Q: What does BLYP give for Mg2CdZnTe2O2 (Pm) (remark: doubtful: it includes the strain energy of another functional's geometry)?
A: The formation energy is -1.23 eV/atom.

Task: estimate the TPSS result for In5GaAs6 (Cm).
Answer: formation energy -0.22 eV/atom

Q: What does PET-MAD-S 1.6+D3(BJ) (machine-learned potential) give for Hf3SnZr4S16 (C2/m)?
A: The formation energy is -1.72 eV/atom.

Task: estimate the DFT (PBEsol) result for ZrTiSi2 (P21/m).
Answer: formation energy -0.90 eV/atom

Q: What does DFT (PBEsol) give for Ru3Ga4 (C2/m)?
A: The formation energy is -0.04 eV/atom.

Task: estimate the PET-MAD-S 1.6 (machine-learned potential) result for Sc2AlGaN4 (Cm).
Answer: formation energy -1.46 eV/atom

Task: estimate the DFT (PBEsol) result for AlGaMgO4 (Imma).
Answer: formation energy -2.62 eV/atom

Task: estimate the MACE-MPA-0+D3(BJ) (machine-learned potential) result for Ba2Sr2Hf3ZrO12 (P-1).
Answer: formation energy -3.58 eV/atom

Q: What does DFT (PBEsol) give for YScO3 (R3c)?
A: The formation energy is -3.65 eV/atom.

Q: What does LAK give for BaH2GeO4 (I-42d) (remark: doubtful: it includes the strain energy of another functional's geometry)?
A: The formation energy is -1.99 eV/atom.

Task: estimate the DFT (PBEsol) result for YScInN3 (I4mm) (remark: doubtful: it includes the strain energy of another functional's geometry).
Answer: formation energy -1.19 eV/atom

Q: What does MACE-MPA-0 (machine-learned potential) give for AlNi (C2/m)?
A: The formation energy is -0.48 eV/atom.
In experiments on AlNi (Pm-3m), the formation enthalpy is -133 kJ/mol (give or take 0.018, at room temperature, by solution calorimetry).

Q: What does optB88-vdW give for Ti6CN5 (C2/m) (remark: doubtful: it includes the strain energy of another functional's geometry)?
A: The formation energy is -2.02 eV/atom.

Q: What does DFT (PBEsol) give for HfZr4 (P-6m2)?
A: The formation energy is 0.00 eV/atom.

Q: What does DFT (PBE) give for a 2D form of HfSSe (P3m1) (1 layer) (remark: doubtful: it includes the strain energy of another functional's geometry)?
A: The formation energy is -1.48 eV/atom.

Q: What does DFT (PBE) give for TaNbCS (Imm2) (remark: doubtful: it includes the strain energy of another functional's geometry)?
A: The formation energy is -0.67 eV/atom.